DFT results

compound & space group & system & expt. & theory & shear modulus [GPa] & Young's modulus [GPa] \\
\hline
Y$_{3}$BiMgSe$_{3}$ & Pm-3m & - & - & GGA-PBEsol & 32 & 82 \\
BAs$_{3}$O$_{6}$ & P2$_{1}$ & - & - & r²SCAN & 9 & 21 \\
Tl$_{2}$RuO$_{4}$ & Pnma & - & - & r²SCAN+U & 7 & 19 \\
GaAl(H2S)BrCl5·H2O & P1 & - & - & r²SCAN+rVV10 & 4 & 11 \\
CaDy$_{3}$Ni$_{6}$P$_{6}$O$_{2}$ & P4mm & - & - & r²SCAN & 63 & 162 \\
CdZn2MoN4 & Pmn21 & - & - & r²SCAN & 55 & 147 \\
K$_{3}$CuMg$_{2}$Si$_{2}$O$_{8}$ & Pca2$_{1}$ & - & - & r²SCAN+rVV10 & 29 & 76 \\
Li$_{3}$NbO$_{4}$ & I-42m & - & - & r²SCAN+U & 33.9 & 86.7 \\
Zn(OH)Cl & Pna21 & - & - & GGA-PBEsol & 4 & 11 \\
AcHg2 & Imma & - & - & GGA-PBEsol & 19 & 50 \\
CsNbO2F2 & Pc & - & - & r²SCAN & 25 & 65 \\
KInSb$_{4}$ & Fdd2 & - & - & r²SCAN & 13 & 33 \\
AlTi$_{4}$N$_{3}$ MAX phase & - & - & shear modulus = 127 GPa (polycrystal, less than 1 vol% TiN), Young's modulus = 310 GPa (polycrystal, under 1 vol% TiN) & r²SCAN & 164 & 391 \\
Cu$_{3}$In$_{2}$AlO$_{6}$ & C2/m & - & - & r²SCAN & 53 & 143 \\
FeAu$_{2}$RhO$_{4}$ & R-3m & - & - & r²SCAN+U & 51 & 139 \\
MgCdZn2P4 & P21 & - & - & r²SCAN & 40 & 100 \\
TiVGeSi$_{3}$ & P3$_{1}$12 & - & - & r²SCAN & 138 & 322 \\
LiBaMgInTe$_{3}$ & R3m & - & - & r²SCAN+rVV10 & 14 & 36 \\
HfTa$_{2}$Sb & Cmcm & no spin & - & r²SCAN & 52.6 & 143 \\
CaVO3 & Pnma & - & - & r²SCAN+U & 43 & 111 \\
Sc2TlC & P63/mmc & - & - & GGA-PBEsol & 55 & 137 \\
TlLaSe2 & Fd-3m & - & - & r²SCAN+rVV10 & 22 & 56 \\
TiSiAs & P4/nmm & - & - & r²SCAN & 100 & 241 \\
GeTe & R-3m & - & GeTe (R3m): shear modulus = 20 GPa (resonant ultrasound spectroscopy at room temperature), Young's modulus = 50.9 GPa (resonant ultrasound spectroscopy at room temperature) & r²SCAN+rVV10 & 21 & 50 \\